At the PET-OMat-S (machine-learned potential) level, tetragonal PbMg2SbBr3 (P4/mmm) shows a GH of 18.45 GPa, a Young's modulus (Voigt–Reuss–Hill average) of 46.18 GPa, a second-order elastic constant C11 of 84.90 GPa, a second-order elastic constant C12 of 19.10 GPa, a second-order elastic constant C13 of 9.91 GPa and a second-order elastic constant C33 of 46.02 GPa. According to MACE-MPA-0 (machine-learned potential), Cs2ZrI6 (Fm-3m) has a GH of 3.21 GPa, a Young's modulus (Voigt–Reuss–Hill average) of 8.21 GPa, a second-order elastic constant C11 of 8.80 GPa, a second-order elastic constant C12 of 4.91 GPa, a second-order elastic constant C44 of 4.49 GPa and an isotropic Poisson ratio (VRH) of 0.279. Measurements on InSb (F-43m) find a shear modulus of 23 GPa (isotropic average), a Young's modulus of 61.9 GPa (zincblende, isotropic polycrystal average), a C11 of 69.18 GPa (zincblende, extrapolated to 0 K from 4.2 K, at 10 MHz, ultrasound), a C12 of 36.45 GPa (single crystal, 300 K), a C44 of 30.2 GPa (cubic, single crystal, 298 K) and a Poisson's ratio of 0.298 (isotropic average of measured elastic constants). According to PET-OMat-S (machine-learned potential), zinc blende InSb (F-43m) has a GH of 16.38 GPa, a Young's modulus (Voigt–Reuss–Hill average) of 42.90 GPa, a second-order elastic constant C11 of 50.09 GPa, a second-order elastic constant C12 of 31.17 GPa, a second-order elastic constant C44 of 23.66 GPa and an isotropic Poisson ratio (VRH) of 0.309. At the PET-OMat-S (machine-learned potential) level, hexagonal Ti4SiPd (P-6m2) shows a GH of 43.06 GPa, a Young's modulus (Voigt–Reuss–Hill average) of 116.1 GPa, a second-order elastic constant C11 of 202.3 GPa, a second-order elastic constant C12 of 130.7 GPa, a second-order elastic constant C13 of 73.40 GPa and a second-order elastic constant C33 of 196.2 GPa. According to PET-MAD-S 1.6 (machine-learned potential), tetragonal Al2GaP3 (I-4m2) (cell parameters taken from GaAl2As3) has a GH of 43.31 GPa, a Young's modulus (Voigt–Reuss–Hill average) of 101.2 GPa, a second-order elastic constant C11 of 114.3 GPa, a second-order elastic constant C12 of 8.64 GPa, a second-order elastic constant C13 of 29.78 GPa and a second-order elastic constant C33 of 93.48 GPa. According to PET-MAD-S 1.6 (machine-learned potential), orthorhombic InAgCa2 (Amm2) has a GH of 18.68 GPa, a Young's modulus (Voigt–Reuss–Hill average) of 47.18 GPa, an isotropic Poisson ratio (VRH) of 0.263, a polycrystalline P-wave velocity of 3.630 km/s, a transverse sound velocity vt of the polycrystalline aggregate of 2.058 km/s and a Debye temperature (elastic) of 223.0 K. Measurements on GaP (F-43m) find a shear modulus of 58 GPa (zincblende, isotropic polycrystal average), a Young's modulus of 140 GPa, a C11 of 141.2 GPa (zincblende, single crystal, 300 K, n-type, 1-8e16 cm-3), a C12 of 62.53 GPa (single crystal, 300 K) and a C44 of 70.33 GPa (single crystal, 300 K). At the LDA level, zinc blende GaP (F-43m) shows a GH of 56.40 GPa, a Young's modulus (Voigt–Reuss–Hill average) of 139.9 GPa, a second-order elastic constant C11 of 142.9 GPa, a second-order elastic constant C12 of 63.51 GPa and a second-order elastic constant C44 of 71.39 GPa. At the PET-OMat-S (machine-learned potential) level, rhombohedral SnCdS2 (R-3m) shows a GH of 22.26 GPa, a Young's modulus (Voigt–Reuss–Hill average) of 59.51 GPa, a second-order elastic constant C11 of 92.08 GPa, a second-order elastic constant C12 of 47.23 GPa, a second-order elastic constant C13 of 46.56 GPa and a second-order elastic constant C33 of 82.55 GPa.